1. Li$_3$NiSi (space group #160): r²SCAN total magnetic moment per atom 0.00 μB per atom
2. PbGe$_2$Br$_3$Cl$_3$ (space group #157): rev-vdW-DF2 ΔH$_f$ -0.86 eV per atom
3. LaIn2I5 (space group P21/m): r2SCAN+rVV10 (remark: or more) effective electron mass m$_n$* in the direction of largest mass 50 m_e, hole effective mass in the heaviest direction 50 m_e
4. SrGaGeH (space group #156): DD-r2SCANH with spin-orbit coupling DD-r²SCANH direct–fundamental gap difference E$_g$,dir − E$_g$ 0.21 eV
5. WB2O6 (space group Cm), gap: HSE06, wavelength: 589, thickness: 500: r2SCAN with independent particles and HSE06's gap, at 589 nm real part of the refractive index at 589 nm (provided the direct gap exceeds the photon energy) 1.80, birefringence Δn at 589 nm for a photon energy below the direct gap 0.136
6. NaCu$_6$Se$_4$ (space group #166): r2SCAN+rVV10 total magnetic moment per atom 0.00 μB per atom
7. tellurium(IV) iodide (space group #139): r2SCAN+rVV10 volume per atom 40.6 A^3/atom
8. RbCd(CO$_3$)F (space group #187): HSE06 calculated E$_g$ 3.59 eV [lab value: optical gap 5.05 eV (powder, diffuse reflectance)]
9. LiTeF$_5$ (space group #79): HSE06 calculated smallest direct gap 7.27 eV
10. Y$_2$MgTlPb$_2$ (space group #71): r²SCAN total magnetic moment per atom 0.00 μB per atom
11. CsAu$_4$P$_4$ (space group #119): PBEsol ρ 8.22 g cm⁻³, DOS at the Fermi level 0.18 per eV per atom
12. MgSiO$_2$(OH)$_2$ (space group #14): r2SCAN+rVV10 volume per atom 7.0 A^3/atom
13. RbBr2Cl (space group Pnma): HSE06 calculated E$_g$ 3.45 eV
14. θ-Al2O3 (space group C2/m): HSE06 volume per atom 9.3 A^3/atom [lab value: volume 9.37 Å³/atom (diffraction)]
15. TlLuS$_2$ (space group #166): r2SCAN, of the electrons alone, at long wavelengths Δn 0.134
16. SbOF$_3$ (space group #2): rev-vdW-DF2 total magnetic moment per atom 0.00 μB per atom
17. Ac$_3$InN (space group #221): PBEsol total magnetic moment per atom 0.00 μB per atom
18. NaPbP (space group #186): r²SCAN ρ 5.32 g cm⁻³, energy relative to the most stable decomposition products 8 meV per atom, crystal binding energy relative to isolated atoms 2.76 eV per atom
19. B2 IrGa: r²SCAN ΔH$_f$ -0.43 eV per atom [lab value: formation enthalpy -86.6 kJ/mol, or -0.4488 eV/atom (298 K, direct synthesis calorimetry)]
20. CsIn$_2$SnGe$_3$Te$_2$ (space group #38): PBEsol volume per atom 32.4 A^3/atom
21. thallium bismuth disulfide (space group #166): r2SCAN with spin-orbit coupling energy gap at the r²SCAN level with spin–orbit interaction 0.11 eV, topological gap Δ$_{topo}$ at the r2SCAN level 0.00 eV
22. Li$_3$LaSb$_2$ (space group #164): r²SCAN total magnetic moment per atom 0.00 μB per atom
23. hexagonal zirconium ruthenium phosphide: r2SCAN, for the best-conducting or the mean polarisation first plasmon energy E$_p$ (best-conducting or mean polarisation) 20.88 eV
24. TlSrI3 (space group R-3, rhombohedral): HSE06 calculated smallest direct gap 4.09 eV, calculated energy gap including spin-orbit interaction 3.72 eV
25. dolomite-type SrSn(BO$_3$)$_2$ (space group #148): r²SCAN electronic dielectric permittivity ε$_{el}$ (r2SCAN meta-GGA) 3.02
26. Sr2H2IBr (space group P4/nmm): DD-r2SCANH with spin-orbit coupling calculated E$_g$ 5.24 eV
27. LiPt$_2$Cu (space group #166): r²SCAN phonon-limited resistivity along the most conductive direction at room temperature 3.46 μΩ·cm, electrical resistivity anisotropy ratio (max/min) 4.80, ρ$_{ph}$(77 K) from Ziman's formula with r2SCAN 0.79 μΩ·cm, r2SCAN phonon-limited TCR at room temperature 0.359 % per K, r2SCAN Drude scattering time τ at room temperature 22.5 fs, r2SCAN plasma frequency 6.79 eV
28. Ac2ZnO4 (space group Cmce): r²SCAN volume per atom 15.0 A^3/atom
29. Li$_2$SiAs$_2$ (space group #115): r²SCAN volume per atom 18.4 A^3/atom
30. Cs2PdPb6 (space group P-62m): r2SCAN+rVV10 total magnetic moment per atom 0.00 μB per atom
31. Cs$_3$OF (space group #148): r²SCAN volume per atom 31.7 A^3/atom
32. 2H-molybdenum(IV) selenide (space group #194): r2SCAN+D4 smallest energy separation to the next band among states near the valence band maximum 0.29 eV, smallest principal effective mass of holes 0.78 m_e, hole effective mass in the heaviest direction 1.21 m_e, splitting between the top two valence bands at the VBM 0.96 eV, average in-plane m$_e$* 0.62 m_e [lab value: MoSe2 (P63/mmc): hole mass 0.6 m_e (monolayer, 80 K, micro-ARPES)]